Simulation summary

[SOGGA11] BaCu3 in R-3m, on the lattice of BaPt3 (remark: doubtful): mean Fermi velocity = 5.557 10⁵ m/s
[hybrid DFT (HSE06)] AuInSb2 in P4/mmm (remark: doubtful): mean Fermi velocity = 9.625 10⁵ m/s
[DFT (LDA)] ScAgSn₂ in P4/mmm (remark: doubtful): mean Fermi velocity = 5.596 10⁵ m/s
[hybrid DFT (HSE06)] LaCuAs₂ in R3̄m (remark: doubtful): mean Fermi velocity = 6.631 10⁵ m/s
[hybrid DFT (HSE06)] Ag₂InGa in P4/mmm, lattice fixed to that of Mg₂InGa (remark: doubtful): mean Fermi velocity = 11.27 10⁵ m/s
[r2SCAN+rVV10] vanadium in Im3̄m, [111] axis strained uniaxially by -1.5%: mean Fermi velocity = 4.151 10⁵ m/s, Drude plasma energy (mean over directions) = 8.253 eV, Drude plasma energy (in the basal plane) = 8.251 eV, Drude plasma energy (along c) = 8.257 eV, resistivity times mean free path, ρλ (mean over directions) = 3.507 10⁻¹⁶ Ω m², resistivity times mean free path, ρλ (in the basal plane) = 3.484 10⁻¹⁶ Ω m²; vs measured: unstrained V (Im-3m): plasma energy = 5.16 eV (Drude fit by eye to infrared optical constants), plasma energy = 5.29 eV (from infrared Drude fit, optical)
[r2SCAN+D3(BJ)-ATM] AuInAg2 in P4mm, on the lattice of AuInSn2 (remark: doubtful): mean Fermi velocity = 8.558 10⁵ m/s
[SCAN] B2 MnPd (remark: not the ground state; doubtful): mean Fermi velocity = 5.502 10⁵ m/s
[PBEsol+SOC] Rh₂CuV in Fm3̄m, lattice fixed to that of Rh₂CuPb: mean Fermi velocity = 2.027 10⁵ m/s
[TM] SrCa₂Cd in P4mm (remark: doubtful): mean Fermi velocity = 3.483 10⁵ m/s
[WC] AlGa₂Ge in P4/mmm (remark: doubtful): mean Fermi velocity = 11.26 10⁵ m/s
[BEEF-vdW] Y₂TeSe in R3m (remark: doubtful): mean Fermi velocity = 2.818 10⁵ m/s